First-principles data

We ran DFT-PBEsol on monoclinic Pb$_{2}$SiN$_{4}$ [No. 6] and found that its mean atomic volume is 15 Å^3/atom.
When cubic GaAuLi$_{2}$ [No. 216] (at 5 GPa) is calculated with DFT-r2SCAN, the electronic density of states near the Fermi level (within about 0.2 eV) is 0.269 states/eV per atom and the average band velocity magnitude at E$_{F}$ is 11.22 10⁵ m/s.
We ran DFT-r2SCAN on tetragonal Ge$_{3}$Si [No. 115] (-1% uniaxial strain along [001]) and found that its mean atomic volume is 22 Å^3/atom.
We ran PBE+U on KLaSn2O6 [P4/mmm] and found that its conduction-band effective mass is 0.21 m0.
When monoclinic CoFe$_{3}$B$_{4}$ [No. 6] (-1.5% biaxial strain in the (001) plane) is calculated with DFT-PBE, the total magnetic moment per atom is 0.4 Bohr magnetons per atom.
We ran DFT-PBE on ZrTiNbN3 [I4mm] (+1% biaxial strain in the (001) plane) and found that its lattice strain perpendicular to the (001) planes is -0.475 %.
We ran r2SCAN+rVV10 on trigonal Mo$_{3}$WSeTe$_{7}$ [No. 156] (+1.5% biaxial strain in the (0001) plane) and found that its reciprocal of the direction-averaged inverse hole effective mass is 1.079 m0, its energy relative to the unstrained structure is 5.614 meV atom⁻¹ and its average of the two in-plane principal stresses (tension taken as positive) is 2.349 GPa.
Experimentally, InLa3 (Pm-3m) has a volume of 32.88 Å³/atom (diffraction). We ran DFT-PBEsol on Cu3Au-type InLa$_{3}$ and found that its mean atomic volume is 31 Å^3/atom.
We ran DFT-r2SCAN on Cs2CuMn3F12 [R-3m] and found that its largest local spin magnetic moment μ$_{spin}$ is 4.030 μB.
When tetragonal TiZrN$_{2}$ [No. 123] is calculated with rSCAN, the electronic density of states near the Fermi level (within about 0.2 eV) is 0.421 states/eV per atom and the average band velocity magnitude at E$_{F}$ is 7.230 10⁵ m/s.
In the lab, unstrained LiBr (NaCl type, Fm-3m) shows a refractive index of 1.784 (at 589 nm, 291 K). In the lab, unstrained LiBr (phase not stated) shows an electronic permittivity of 3.17 (4 K). When wurtzite lithium bromide (-4.5% uniaxial strain along [1-100]) is calculated with DFT-PBEsol, the frequency of the lowest Γ-point optical mode (negative values denote imaginary frequencies) is 37.40 1/cm, the ε$_{∞}$ (isotropic average) is 2.866 and the orientationally averaged refractive index in the long-wavelength limit is 1.693.
When tetragonal FeMnBa$_{2}$O$_{6}$ [No. 123] is calculated with DFT-PBEsol, the mean atomic volume is 12 Å^3/atom.
We ran LAK on cubic AuK$_{2}$PCl$_{6}$ [No. 225] (remark: doubtful: it includes the strain energy of another functional's geometry) and found that its E$_{form}$ is -1.2 eV/atom.
When monoclinic Sn$_{4}$Ag$_{3}$Rh [No. 10] is calculated with vdW-DF2, the electronic density of states near the Fermi level (within about 0.2 eV) is 0.592 states/eV per atom.
When orthorhombic dizinc stannate (Zn$_{2}$SnO$_{4}$) [No. 55] is calculated with DFT-PBEsol, the calculated direct band gap is 1.214 eV.
When orthorhombic Sn$_{2}$Ag$_{2}$Li$_{2}$Sb$_{3}$As [No. 42] is calculated with DFT-PBE, the cell length a is 9.257 Å, the unit cell dimension b is 9.419 Å, the c is 12.48 Å, the density ρ is 5.537 g/cc and the mean NN distance is 2.719 Å.
We ran DFT-PBEsol on trigonal Sn$_{3}$Ge$_{3}$Si$_{2}$ [No. 156] (+0.5% biaxial strain in the (11-20) plane) and found that its calculated electronic band gap is 0.0 eV.
We ran mBJ on rhombohedral Al1 Ga1 In2 O6 [R3] (under uniaxial strain of +2% in the [0001] direction, other dimensions fixed) and found that its reciprocal of the direction-averaged inverse hole effective mass is 2.056 m0.
When IrCo [P63/mmc] is calculated with DFT-PBEsol (remark: not the ground state), the calculated electronic band gap is 0.0 eV.
When Cd2SSe [R3m] is calculated with DFT-PBE, the mean atomic volume is 28 Å^3/atom.
When orthorhombic triiron carbide (Fe$_{3}$C) [No. 62] is calculated with DFT-PBEsol, the distance from iron to the furthest atom in its first coordination sphere is 1.974 Å.
When tetragonal BaSrF$_{4}$ [No. 123] is calculated with GW (G0W0 from PBE), the calculated direct band gap is 9.855 eV.
Experiment gives ZrS (Fm-3m) a band gap of 0 eV (NaCl type, a metal, no gap). When rock-salt zirconium monosulfide [No. 225] is calculated with DFT-r2SCAN, the calculated electronic band gap is 0.0 eV.
When MgCu2-type Al$_{2}$Sr is calculated with r2SCAN+SOC, the electronic density of states near the Fermi level (within about 0.2 eV) is 0.454 states/eV per atom.
When an atomically thin sheet of WReS$_{2}$Se$_{2}$ is calculated with DFT-PBEsol, the mean NN distance is 2.422 Å, the vertical distance between the top and bottom atoms is 3.435 Å, the cell length a is 3.144 Å, the unit cell dimension b is 5.564 Å and the avg. NN distance at the Re site (6 neighbors) is 2.450 Å.
Experimentally, ZrN (B1, Fm-3m) has a formation enthalpy of -365.5 kJ/mol. We ran PET-OMat-S (machine-learned potential) on hexagonal zirconium(III) nitride (ZrN) [No. 187] and found that its E$_{form}$ is -1.4 eV/atom.
When trigonal Mg$_{2}$Ca$_{2}$Li$_{2}$O$_{5}$ [No. 164] is calculated with MACE-MPA-0 (machine-learned potential), the modulus of rigidity (Hill average) is 75.81 GPa, the E$_{VRH}$ is 187.2 GPa, the C$_{11}$ is 212.1 GPa, the C$_{12}$ is 78.95 GPa, the C$_{13}$ is 60.88 GPa and the C$_{33}$ is 232.4 GPa.
When tetragonal AlCo$_{3}$Pd$_{3}$Fe [No. 115] is calculated with EAM (force field), the B$_{0}$ is 158 GPa.
We ran DFT-PBEsol on trigonal CoRu$_{6}$Mo$_{3}$ [No. 156] (-2.25% biaxial strain in the (0001) plane, other dimensions held) and found that its mean NN distance is 2.589 Å, its min. Co–1NN distance is 2.491 Å and its distance from cobalt to the furthest atom in its first coordination sphere is 2.648 Å.
We ran PET-OMAD-S (machine-learned potential) on hexagonal SnGe [No. 186] (+2.4% biaxial strain in the (11-20) plane) (remark: without LO-TO splitting) and found that its highest Γ-point phonon frequency is 216 1/cm.
When PdNiSn2 [Pmc21] is calculated with PET-OMat-S (machine-learned potential), the B$_{0}$ is 99 GPa.
When tetragonal BiPbPd [No. 107] (+0.5% biaxial strain in the (001) plane) is calculated with optB88-vdW, the total DOS at the Fermi energy is 0.437 states/eV per atom, the average band velocity magnitude at E$_{F}$ is 8.346 10⁵ m/s, the energy relative to the unstrained structure is 0.376 meV atom⁻¹ and the average of the two in-plane principal stresses (tension taken as positive) is 0.447 GPa.